Within MACE-MPA-0 (machine-learned potential), SnSiC2 (space group No. 156) is found to have a volume of 13 Å³/atom.
Pd3ZrSi3Ge (space group No. 6) was studied in PET-MAD-S 1.6 (machine-learned potential), where its volume equals 16 Å³/atom.
Within PBE+D3(BJ), W2MoHfS8 (space group P3m1) is found to have a volume of 18 Å³/atom.
AuAgTi6 (space group No. 123) (P4/mmm order with 67% unlike pairs) was studied in PET-OMat-S (machine-learned potential), where its volume equals 17 Å³/atom.
VN (space group No. 186) was studied in PBEsol, where its volume equals 10 Å³/atom. Measurements on VN (Fm-3m) find a volume of 8.79 Å³/atom (diffraction).
NiCo8HoSi2 (space group No. 141) was studied in PBE, where its volume equals 12 Å³/atom.
Al4PbBaTe8 (space group No. 89) (-1.5% biaxial strain in the (001) plane) was studied in SevenNet-l3i5 (machine-learned potential), where its volume equals 34 Å³/atom.
Within r2SCAN, ScAlN2 (space group Cm) (-1.5% uniaxial strain along [001]) is found to have a volume of 12 Å³/atom.
Ag6InSn (space group P4/mmm) (-1% biaxial strain in the (100) plane) was studied in PBE, where its volume equals 19 Å³/atom.
CuPt-ordered InGaAs2 (space group No. 160) was studied in PBEsol, where its volume equals 25 Å³/atom.
VNb3C2N2 (space group No. 160) was studied in PBEsol, where its volume equals 10 Å³/atom.
CdMgSSe (space group No. 156) (-2.4% biaxial strain in the (10-10) plane) was studied in AM05, where its volume equals 25 Å³/atom.
Within PET-MAD-S 1.6 (machine-learned potential), Ga2InLuO6 (space group No. 146) (+1.6% biaxial strain in the (0001) plane) is found to have a volume of 12 Å³/atom.
Within PBEsol, Cu3Pt (space group No. 12) is found to have a volume of 12 Å³/atom.
Within PET-OMat-S (machine-learned potential), HgZnS2 (space group R3m) is found to have a volume of 23 Å³/atom.
Within r2SCAN, LiSc2Ga2 (space group P4/mbm) (+2.4% biaxial strain in the (100) plane) is found to have a volume of 20 Å³/atom.
Within rev-vdW-DF2, P2O3 (space group No. 227) is found to have a volume of 17 Å³/atom. Measurements on P2O3 (P21/m) find a volume of 16.60 Å³/atom (diffraction).
Within PET-OMat-S (machine-learned potential), NiCdSe2 (space group No. 160) (+1.6% biaxial strain in the (0001) plane) is found to have a volume of 24 Å³/atom.
Within r2SCAN, hexagonal close-packed Lu is found to have a volume of 29 Å³/atom. When it is measured, the volume is 29.69 Å³/atom (diffraction).
Within PBEsol, TiHfPb2O6 (space group No. 107) is found to have a volume of 13 Å³/atom.
GeBiGaTe4 (space group No. 3) was studied in PBE, where its volume equals 34 Å³/atom.
Sn3STe2 (space group P-3m1) (+2% uniaxial strain along [0001]) was studied in PBE, where its volume equals 30 Å³/atom.
Ni2GeSi (space group No. 25) (+1% biaxial strain in the (001) plane) was studied in PET-OMat-S (machine-learned potential), where its volume equals 13 Å³/atom.
SnPbSSe (space group No. 25) (-0.75% biaxial strain in the (001) plane) was studied in LDA, where its volume equals 25 Å³/atom.